According to DFT (LDA), Sb4N3F3 (space group C2/m) has a V/N of 15.1 Å^3/atom.
At the GW (G0W0 from PBE) level, ordered In0.5Ga0.5N (space group P-4m2) (-2% biaxial strain parallel to (001)) shows a calculated direct band gap of 0.722 eV. Experimentally, In0.5Ga0.5N (alloy, wurtzite, P63mc) has a band gap of 1.75 eV (film, 295 K, optical absorption).
At the PBE+D3 level, zinc-blende ZnS (space group F-43m) (remark: without LO-TO splitting) shows a maximum zone-center phonon frequency (no LO-TO splitting) of 277 cm-1. As measured, it has a highest zone-centre phonon of 278 cm⁻¹ (at 16 K, by Raman scattering).
According to LDA (VWN), Ni2SiO4 (nickel orthosilicate) (space group Fd-3m) (in the ferromagnetic phase) has a maximum spin magnetic moment on a single atom of 1.558 μB. When Ni2SiO4 (Pnma) is measured, the ordered moment is 2.03 μB (for Ni, 2 K, neutron powder diffraction).
At the DFT-PBEsol level, Co2PtNi (space group Cmmm) (-1.5% [001] uniaxial strain) shows a density of states within about 0.2 eV of the Fermi energy of 1.078 states/eV per atom, a Fermi-surface average of vF of 3.273 10⁵ m/s, a spin polarisation near the Fermi level of -65.82 %, a maximum spin magnetic moment on a single atom of 1.683 μB, an energy relative to the unstrained structure of 3.318 meV per atom and a longitudinal stress in uniaxial tension (+) or compression (−) of -6.264 GPa.
At the DFT-PBE level, rock-salt tin telluride (space group Fm-3m) shows a ρ of 6.204 g/cc, an average nearest-neighbour interatomic distance of 3.206 Å, a lattice parameter along the a axis of 6.413 Å and a Sn-site bond length averaged over the 6 nearest neighbours of 3.206 Å. Measurements on it find a density of 6.45 g/cm³ (298 K) and a = 6.303 Å (rock salt, 300 K).
At the DFT-PBEsol level, Ta2O5 (tantalum pentoxide) (space group Cmmm) (-1% [010] uniaxial strain) shows an energy relative to the unstrained structure of 1.179 meV per atom and a longitudinal stress in uniaxial tension (+) or compression (−) of -2.761 GPa.
At the DFT-r2SCAN level, ThNi2P2 (space group P4/nmm) shows a lattice parameter along the a axis of 4.107 Å, a lattice constant c of 8.957 Å, a ρ of 9.044 g/cc, an average nearest-neighbour interatomic distance of 2.454 Å, a shortest P–neighbor distance in the first coordination shell of 2.278 Å and a first-shell P bond distance (max.) of 2.351 Å. Experiment gives it a = 4.085, c = 9.08 Å (Guinier X-ray powder diffraction).
At the PET-OMat-S (machine-learned potential) level, ordered Ta0.25Nb0.75Te2 (space group P3m1) (remark: doubtful: it includes the strain energy of another functional's geometry) shows an E_f of -0.39 eV per atom.
At the DFT-PBEsol level, ordered Mg0.25Zn0.75O (space group R3m) shows an E_f of -1.78 eV per atom.
According to DFT-PBE, Ti2NbAlC2 (space group P3m1) has a calculated band-gap energy of 0.00 eV.
According to PET-OMAD-S (machine-learned potential), Nb6BiSb (space group Pm-3) (-1.5% biaxial strain parallel to (001)) has a V/N of 18.0 Å^3/atom.
At the HSE06@PBE level, AlGa5P6 (space group Cm) shows a calculated direct band gap of 2.434 eV.
At the PBE+D3(BJ) level, TiMoS3Se (space group P3m1) (remark: doubtful) shows a density of states within about 0.2 eV of the Fermi energy of 0.267 states/eV per atom.
At the DFT-PBEsol level, Cs2LiSbI6 (space group Fm-3m) (pressure: 1.5 GPa) (remark: without LO-TO splitting) shows a maximum zone-center phonon frequency (no LO-TO splitting) of 251 cm-1.
At the DFT-PBE level, rutile VO2 (space group P42/mnm) (spins alternating (101) planes) shows a net magnetization of 0.00 μ_B/atom.
According to PBE+D3(BJ), Sc2Te2ClI (space group P3m1) has a conduction-band effective mass of 0.77 m_e.
At the WC level, Na2YAuCl6 (space group Fm-3m) shows a conduction-band effective mass of 0.38 m_e.
According to DFT (LDA), ZnCNi3 (space group Pm-3m) has an E_f of -0.10 eV per atom.
At the DFT-PBEsol level, ordered In0.5Al1.5O3 (space group R3) shows a calculated band-gap energy of 3.65 eV.
According to rSCAN, a sheet of SnCdS2 (on the lattice of SnCdSe2) has a calculated direct band gap of 2.067 eV.
At the PET-MAD-S 1.6 (machine-learned potential) level, Ta2NbWRu4 (space group P4mm) shows an E_f of -0.19 eV per atom.
At the DFT-PBEsol level, Hf3Zr3Al6C10 (space group P-3m1) shows a lattice parameter along the a axis of 3.324 Å, a lattice constant c of 27.39 Å, a ρ of 6.914 g/cc and an average nearest-neighbour interatomic distance of 2.131 Å.
According to PBE+D3(BJ), MoSeTe (space group P6_3mc) has a calculated band-gap energy of 0.55 eV.
According to DFT-PBEsol, Mn2CoNiP2 (space group Pmn2_1) (+1.5% biaxial strain parallel to (001)) has a first-shell Co bond distance (max.) of 2.729 Å and a strain component in the direction normal to (001) of -1.079 %.
According to PET-OMat-S (machine-learned potential), K3BaSe2Cl (space group P4/mmm) (remark: without LO-TO splitting) has a maximum zone-center phonon frequency (no LO-TO splitting) of 145 cm-1.
At the DFT-PBEsol level, ScAlO3 (scandium aluminate) (space group R3c) shows a V/N of 9.8 Å^3/atom. When ScAlO3 (Pnma) is measured, the volume is 9.30 Å³/atom (293 K, diffraction).
At the DFT-PBE level, WMnB8 (space group P2/m) (on the lattice of CrMnB8) shows a density of states within about 0.2 eV of the Fermi energy of 0.153 states/eV per atom, a spin polarisation near the Fermi level of 17.18 % and a maximum spin magnetic moment on a single atom of 0.628 μB.
According to PET-OMat-S (machine-learned potential), LaSc (space group P4/mmm) (under biaxial strain of +2% in the (001) plane, other dimensions fixed) (remark: without LO-TO splitting) has a maximum zone-center phonon frequency (no LO-TO splitting) of 148 cm-1.
At the DFT-PBEsol level, Sr2TiNbO6 (space group I4/m) (under biaxial strain of +3% in the (001) plane, other dimensions fixed) shows a calculated band-gap energy of 0.00 eV.
At the DFT-PBE level, LuCu6Al6 (space group Immm) (under biaxial strain of +1.6% in the (001) plane, other dimensions fixed) shows a calculated band-gap energy of 0.00 eV.
At the DFT-PBE level, Sr2CaMoO6 (space group Fm-3m) (pressure: 1.5 GPa) shows a conduction-band effective mass of 0.87 m_e.